Simulation summary

According to PET-MAD-S 1.6+D3(BJ) (machine-learned potential), trigonal ordered Hf0.25Zr0.25Ti0.5S2 (space group P3m1, No. 156) (+4.5% biaxial strain in the (0001) plane, other dimensions held) has a strain energy E_s of 40.92 meV atom⁻¹ and a mean in-plane stress (negative in compression) of 6.323 GPa.
At the PBE+U level, RbMn2F6 (space group Imma) shows a volume of 17.1 Å³/atom.
At the r²SCAN level, orthorhombic ordered Zr0.5Ti0.5Si2 (space group F222, No. 22) (+1% uniaxial strain along [001]) shows a density of states N(E) averaged over approximately E_F ± 0.2 eV of 0.329 states/eV per atom.
According to AM05, perovskite F3MnRb (space group Pm-3m, No. 221) (+1% biaxial strain in the (001) plane) (remark: doubtful) has a m_h* (harmonic average over directions) of 2.910 m0.
According to PBE+D3(BJ)-ATM, dhcp Al (started as P63/mmc) has a density of states N(E) averaged over approximately E_F ± 0.2 eV of 0.397 states/eV per atom, a mean magnitude of the group velocity on the Fermi surface of 13.05 10⁵ m/s, a Voigt–Reuss–Hill shear modulus of 34.00 GPa, a modulus of elasticity (Hill average) of 90.03 GPa, a single-crystal elastic constant C11 of 136.0 GPa and a single-crystal elastic constant C12 of 61.63 GPa. When Al (Fm-3m) is measured, the shear modulus is 26 GPa (typical value). When Al (face-centered cubic, Fm-3m) is measured, the Young's modulus is 71 GPa.
At the rev-vdW-DF2 level, tetragonal ordered Sr0.5Ca0.5TiO3 (space group I4mm, No. 107) shows a m_h* (harmonic average over directions) of 1.240 m0.
According to MACE-MPA-0 (machine-learned potential), orthorhombic PdCuSn8 intermetallic (space group C222, No. 21) (+1.2% uniaxial strain along [100]) has a strain energy E_s of 0.492 meV atom⁻¹ and a σ (uniaxial, tension positive) of 0.529 GPa.
According to LDA, monoclinic ordered NbAs0.25P0.75 (space group C2, No. 5) (-3% biaxial strain in the (001) plane, other dimensions held) has a mean nearest-neighbour distance of 2.447 Å, a shortest Nb nearest-neighbour distance of 2.435 Å and a longest Nb–neighbour distance in the first coordination sphere of 2.534 Å.
According to B3LYP, trigonal Bi4GeTe7 (space group P-3m1, No. 164) (at 4 GPa) (remark: doubtful: the step to a band edge, which was taken from another method's bands, may not hold here) has a calculated direct band gap of 0.937 eV. Measurements on Bi4GeTe7 (P-3m1) at ambient pressure find a band gap of 0.22 eV (0 K, intrinsic conductivity against temperature).
According to PBEsol, Ba3Mn2O8 (space group R-3m) (+1.5% uniaxial strain along [0001], other dimensions held) has a mean nearest-neighbour distance of 1.915 Å, a shortest Mn nearest-neighbour distance of 1.678 Å and a longest Mn–neighbour distance in the first coordination sphere of 1.700 Å.
At the PBE level, TaNb4CN4 (space group P3m1) (+4.5% shear strain between [11-20] and [0001]) shows a density of states N(E) averaged over approximately E_F ± 0.2 eV of 0.305 states/eV per atom, a strain energy E_s of 12.71 meV atom⁻¹ and a stress in shear of 8.148 GPa.
At the r²SCAN level, monoclinic Cu2Ag5In3 intermetallic (space group Pm, No. 6) (+3% biaxial strain in the (001) plane) shows a calculated E_gap of 0.00 eV.